{"compound": "Dy1 Gd1 Pt1", "space_group": "Pnma", "method": "PBE+U", "a [Å]": 7.201, "b [Å]": 4.801, "cell length c [Å]": 8.931}
{"compound": "Co1 Fe2 Pd1", "space_group": "P4/mmm", "system": "-1.2% uniaxial strain along [001]", "method": "PBEsol", "a [Å]": 2.707, "cell length c [Å]": 6.588, "ρ [g cm⁻³]": 9.532, "average distance from each atom to its closest neighbor [Å]": 2.472, "d_min(Fe–first shell) [Å]": 2.416, "distance from iron to the furthest atom in its first coordination sphere [Å]": 2.950}
{"compound": "C6 Pb1 Si5", "space_group": "P3m1", "method": "PET-MAD-S 1.6 (machine-learned potential)", "frequency of the lowest Γ-point optical mode (negative values denote imaginary frequencies) [1/cm]": 71.65}
{"compound": "Co1 Mn1 Te2", "space_group": "P-3m1", "method": "PET-OMat-S (machine-learned potential)", "atomic volume [Å3/atom]": 20.0}
{"compound": "GaN", "space_group": "P63/mmc", "system": "at 10 GPa", "method": "PET-OMat-S (machine-learned potential)", "atomic volume [Å3/atom]": 10.9, "measured": "GaN (P63mc) at ambient pressure: volume 11.52 Å³/atom (diffraction)"}
{"compound": "S4 Ta1 W1", "space_group": "P-6m2", "method": "rev-vdW-DF2", "frequency of the lowest Γ-point optical mode (negative values denote imaginary frequencies) [1/cm]": 19.96}
{"compound": "Cr1 Fe1 P2 Pt2", "space_group": "P-62m", "method": "PET-OMat-S (machine-learned potential)", "stiffness matrix element C11 [GPa]": -187.8, "stiffness matrix element C12 [GPa]": 481.8, "stiffness matrix element C13 [GPa]": 129.0, "stiffness matrix element C33 [GPa]": 144.5, "stiffness matrix element C44 [GPa]": 42.03}
{"compound": "Bi2 Mg1 O6 Ti1", "space_group": "R-3", "system": "+3% biaxial strain in the (0001) plane", "method": "vdW-DF", "atomic volume [Å3/atom]": 13.8}